First-principles data

According to LDA, BaLi4P2 [Cmmm] has an E_f of -0.70 eV per atom.
At the HSE06 level, SnAg2BaSe3Te [No. 1] (-1% equibiaxial strain in (001)) shows a computed energy gap of 1.04 eV.
At the PBEsol level, MgPb3Se3Te [Pmm2] shows a volume of 27.9 A^3/atom.
At the LAK level, SnMnTlKI6 [No. 146] (remark: doubtful: it includes the strain energy of another functional's geometry) shows an E_f of -1.05 eV per atom.
At the HSE06 level, Fe2AlB2 [Cmmm] shows an electronic DOS in a window of about ±0.2 eV centered on the Fermi energy of 0.105 states/eV per atom, a spin polarisation of the electronic states near the Fermi level of 53.10 % and a maximum site-projected spin moment of 1.697 μB. Experimentally, Fe2AlB2 (Cmmm) has an ordered moment of 1.3 μB (for Fe, 8 K, neutron powder diffraction).
According to LDA, MoTiS3Se [No. 160] has a volume of 17.8 A^3/atom.
At the r²SCAN level, AgCNSe [No. 58] (-1.2% equibiaxial strain in (010)) shows a longest N bond length in the first coordination shell of 1.169 Å and a lattice strain perpendicular to the (010) planes of 0.804 %.
According to r²SCAN, SrGeSe2 [Pmc21] has an E_f of -1.28 eV per atom.
According to PBEsol+DMFT, NaFeP [P4/nmm] (at 3 GPa) has a largest long-lived d-shell local moment in the paramagnetic state of 0.231 μB, a largest equal-time local magnetic moment of any d shell of 1.707 μB and an effective mass enhancement of 1.375.
According to r²SCAN, SnAl2ZnN4 [No. 6] has a volume of 11.9 A^3/atom.
According to HISS, GaZnFe2 [No. 139] has a computed energy gap of 0.00 eV.
At the WC level, AlIn5P2As4 [No. 99] (-2% [110] uniaxial strain) shows a computed energy gap of 0.00 eV.
At the WC level, SnPd2 [No. 194] shows an electronic DOS in a window of about ±0.2 eV centered on the Fermi energy of 0.430 states/eV per atom.
At the PBEsol level, Pt3Co2Fe [No. 8] shows an E_f of -0.02 eV per atom.
At the r²SCAN level, BeMg2SSe2 [Imm2] (remark: without LO-TO splitting) shows an ω_max(Γ) of 512 1/cm.
At the PET-MAD-S 1.6+D3(BJ) (machine-learned potential) level, C7H3F2N [No. 11] shows a bulk modulus B0 of 10 GPa.
According to MACE-MPA-0 (machine-learned potential), Ti4CrAlN2 [P-6m2] (remark: without LO-TO splitting) has an ω_max(Γ) of 504 1/cm.
At the TPSSh level, BeAs2 [No. 15] (-1.6% equibiaxial strain in (001)) shows a computed energy gap of 0.85 eV.
At the WC level, Ga2TiCd [No. 123] shows a volume of 16.5 A^3/atom.
At the GLLB-SC level, Cd5SeTe4 [I-4] shows a direction-averaged hole mass mh (harmonic mean) of 0.206 m_0.
According to MACE-MPA-0 (machine-learned potential), CoCr [No. 62] has a volume of 10.9 A^3/atom.
At the PET-OMat-S (machine-learned potential) level, PbNi3Ca8 [No. 6] shows an arithmetic mean of the Voigt and Reuss shear moduli of 10.61 GPa, a polycrystalline Young's modulus (Hill) of 27.46 GPa, a ν (Hill average) of 0.294, a polycrystalline P-wave velocity of 3.402 km s⁻¹, a polycrystalline transverse sound velocity of 1.836 km s⁻¹ and a ΘD (elastic) of 194.3 K.
At the r²SCAN level, TiMn2ZnO6 [No. 146] shows an E_f of -2.35 eV per atom.
At the vdW-DF2 level, In2Cu2Au7 [No. 71] (+1.5% equibiaxial strain in (001)) shows an electronic DOS in a window of about ±0.4 eV centered on the Fermi energy of 0.307 states/eV per atom.
At the PBEsol+U+SOC level, AgGdO2 [No. 166] shows a net magnetization of 1.74 μB/atom.
According to r²SCAN, NpBr4 [I41/amd] has a volume of 31.8 A^3/atom.
At the r²SCAN level, CuNiCl6 [No. 148] shows an E_f of -0.50 eV per atom.
At the r²SCAN level, Zr6GeSb2 [No. 189] (P-62m ordering, 50% unlike pairs) shows a computed energy gap of 0.00 eV.
According to SevenNet-l3i5 (machine-learned potential), Sn3Ni12Cr [No. 123] has a lowest ω_opt(Γ) (< 0 if imaginary) of 59.43 1/cm.
According to r²SCAN, cubic Laves phase Pt2Ca (at the lattice parameters of CaRh2) has an electronic DOS in a window of about ±0.2 eV centered on the Fermi energy of 0.666 states/eV per atom.
At the HSE06 level, GaTi7N2 [No. 225] (remark: without LO-TO splitting) shows an ω_max(Γ) of 650 1/cm.
At the AM05 level, AgCu4S4 [P-3m1] shows an E_f of -0.13 eV per atom.